Calculated properties

- cubic PdSe2, -0.5% biaxial strain in the (111) plane: PBE V/N 20.5 Å3/atom [experiment: unstrained PdSe2 (Pbca): volume = 21.20 Å³/atom (diffraction)]